Formula & Space group & Case & Method & Remark & Result & observed \\
\hline
TiNaCs2F6 & Fm-3m & neutral titanium self-interstitial, supercell of 30 atoms & r²SCAN & - & average DOS within approximately ±0.4 eV of the Fermi level 0.225 states/eV per atom; spin polarisation near the Fermi level 60.82 %; net μ_spin per cell 3.278 μB; maximum site-projected spin moment 0.954 μB & - \\
YGa6 & P4/nbm & - & DFT-LDA & doubtful: it includes the strain energy of another functional's geometry & formation energy -0.4 eV/atom & - \\
BiSn4La3 & I4/mcm & neutral tin antisite on the bismuth site, supercell of 32 atoms & r²SCAN+rVV10 & - & average DOS within approximately ±0.4 eV of the Fermi level 0.518 states/eV per atom & - \\
Sc2Te3 & Immm & (010) surface, 14.4 Å slab & HSE & - & theoretical energy gap 1.1 eV & - \\
W2Nb3TaC3 & P3m1 & neutral tungsten antisite on the tantalum site, 36-atom cell, μi = μi(pure element) & r²SCAN & - & defect formation energy 1.1 eV & - \\
Al5Cu7Ti & C2 & silicon-on-aluminum substitution (next to 6 Cu), 1-in-10 replacement & HSE & - & average DOS within approximately ±0.4 eV of the Fermi level 0.260 states/eV per atom & - \\
ScLaO2 & C2/m & - & GGA-PBEsol & - & mean atomic volume 19 A^3/atom & - \\
RhRuSrSi2 & I-4m2 & (100) surface, 8.3 Å slab & MGGAC & - & average DOS within approximately ±0.2 eV of the Fermi level 0.446 states/eV per atom & - \\
MgSeO4 & Pnma & - & HSE & - & length of lattice vector a 9.026 Å; b-axis lattice constant 6.777 Å; c-axis length 4.948 Å & - \\
Ga4Pt2RhBa & R-3m & - & HSE & - & theoretical energy gap 0.0 eV & - \\
Sc4SnC2Se & P-6m2 & neutral Sc vacancy (site 2 of 2), 32-atom cell & r²SCAN & - & average outward relaxation of the first-neighbor shell around the defect 0.153 Å; maximum change in position of a host atom 0.153 Å & - \\
Si2GeSn & P-4m2 & phosphorus-on-tin substitution, 1-in-8 replacement & GGA-PBEsol & - & length of lattice vector a 4.045 Å; c-axis length 5.742 Å; average distance from the impurity site to the 4 nearest atoms 2.351 Å; lattice volume change on a per-atom basis -2.213 % & - \\
Al3Ga7 & P-1 & tin-on-gallium substitution (site 4 of 4), 1-in-28 replacement & DFT-LDA & doubtful: the cells may differ in a second way, such as a distortion that only some of them made, so their differences needn't come from the stated change & average DOS within approximately ±0.4 eV of the Fermi level 0.362 states/eV per atom & - \\
TiScSi & P4/nmm & - & GGA-PBEsol & - & average DOS within approximately ±0.4 eV of the Fermi level 0.922 states/eV per atom & - \\
HP3-SiS2 & - & iron-on-silicon substitution, 1-in-8 replacement & GGA-PBEsol & - & net μ_spin per cell 4 μB; maximum site-projected spin moment 2.751 μB & - \\
AlLa5Mg4 & P4/mmm & (110) surface, 10.9 Å slab & GGA-PBEsol & - & average DOS within approximately ±0.2 eV of the Fermi level 1.023 states/eV per atom & - \\
Ir8V & I4/mmm & neutral iridium vacancy (next to 10 Ir and 2 V), supercell of 27 atoms & r²SCAN & - & average outward relaxation of the first-neighbor shell around the defect -0.002 Å; maximum change in position of a host atom 0.058 Å & - \\
NiBa2F6 & P-3m1 & - & r²SCAN & - & total magnetic moment per atom 0.2 Bohr magnetons per atom & - \\
PtTi & - & (110) thin film, approximately 8 Å thick, with Au on the outermost Pt sites & v2-sregTM & - & workfunction 4.3 eV & - \\
PdSe6Cl2 & P21/c & - & r²SCAN+rVV10 & - & length of lattice vector a 4.292 Å; b-axis lattice constant 8.492 Å; c-axis length 12.96 Å & - \\
Pt2IrNb3 & P4/mmm & (110) surface, 7.9 Å slab & r²SCAN & - & average DOS within approximately ±0.2 eV of the Fermi level 1.015 states/eV per atom & - \\
low-temperature orthorhombic CuLa2O4 & - & barium-on-lanthanum substitution, 1-in-8 replacement & r²SCAN+SOC & doubtful: it includes the strain energy of another functional's geometry & substitution energy E_sub 2.4 eV & - \\
Pt4Rh5 & I4/mmm & (001) surface, 5.8 Å slab & HSE & doubtful: it includes the strain energy of another functional's geometry & surface energy 2.3 J/m^2 & - \\
AgBa5 & P4/mmm & - & r²SCAN+SOC & - & average DOS within approximately ±0.2 eV of the Fermi level 1.295 states/eV per atom & - \\
Rh6CaGe3Sb & P-6m2 & silicon-on-germanium substitution, 1-in-9 replacement & GGA-PBEsol & - & substitution energy E_sub -0.5 eV & - \\
Hg6CdSeS6 & Imm2 & - & r²SCAN & - & bulk modulus 57 GPa & - \\
wolframite-type WMgO4 & - & manganese-on-magnesium substitution, 1-in-4 replacement & r²SCAN & - & theoretical largest eigenvalue gap in the neighborhood of the Fermi level 1.719 eV; theoretical HOMO-LUMO gap 1.719 eV & undoped WMgO4 (wolframite, monoclinic, P2/c): band gap = 4.06 eV \\
Ta2SnO6 & C2/m & (010) surface, 5.8 Å film & r²SCAN & - & E_vac − E_VBM 6.0 eV & - \\
RhTi3 & Cmcm & - & HSE & doubtful: it includes the strain energy of another functional's geometry & formation energy -0.5 eV/atom & - \\
In3Ir & Pnma & (110) surface, 11.1 Å slab & r²SCAN+SOC & - & workfunction 4.2 eV & - \\
NiPt2Ti3Ge3 & P3m1 & (11-20) surface, 4.1 Å slab & r²SCAN+rVV10 & - & E_vac − E_VBM 4.4 eV & - \\
ScNa2SbTe4 & P2/m & neutral sodium vacancy (site 1 of 2), 32-atom cell, μi = μi(pure element) & BLYP & doubtful: it includes the strain energy of another functional's geometry & defect formation energy 1.8 eV & - \\